Simulation summary

crystal, space group, case, method, remark, net magnetic moment [μB per atom], lab value
Ba₂InCoO₅, Imma, -, PBE+U, -, 0.0, -
FeMo₂, P3̄m1, "P3̄m1 ordered phase, 50% dissimilar pairs", r2SCAN+rVV10, -, 0.9, -
AgPrH₂, P3̄m1, pressurized to 1.5 GPa, LDA (VWN), -, 0.5, -
Fe₂Pt₂Ni, I4mm, at the lattice parameters of Fe₂Co₂Ni, DFT (PBEsol), -, 0.9, -
NbNiC, Pmma, -, DFT (PBE), -, 0.0, -
Ca₈Mn₃Rh₂, P4mm, -, DFT (PBE), -, 0.0, -
CdCrSe2, R3m, -, DFT (PBEsol), -, 1.0, -
CoNiGe2, Pmm2, on the lattice of CoNiSn2, DFT (r2SCAN), -, 0.3, -
MnCuCd₂, P4/mmm, biaxially strained by -2.4% in the (001) plane, DFT (PBEsol), -, 0.9, -
Fe3RhN, Pm-3m, -, WC, -, 1.4, "saturation moment per atom 1.66 μB (powder, saturation magnetisation)"
Ba₂TaRuO₆, P4/mmm, uniaxially strained by -3% along [100], rev-vdW-DF2, -, 0.0, -
VPtS2Se2, P-3m1, -1.6% biaxial strain in the (0001) plane, PBE+D3(BJ), -, 0.2, -
HfZr2CrN4, P4mm, -, BLYP, not the ground state, 0.4, -
MnTe, Cmc2₁, -, DFT (r2SCAN), -, 0.0, -
NaMnF₄, P2₁/c, ferromagnetic configuration, DFT (r2SCAN), -, 0.7, -
GeFe₂O₄, Fd3̄m, -, DFT (r2SCAN), -, 1.1, -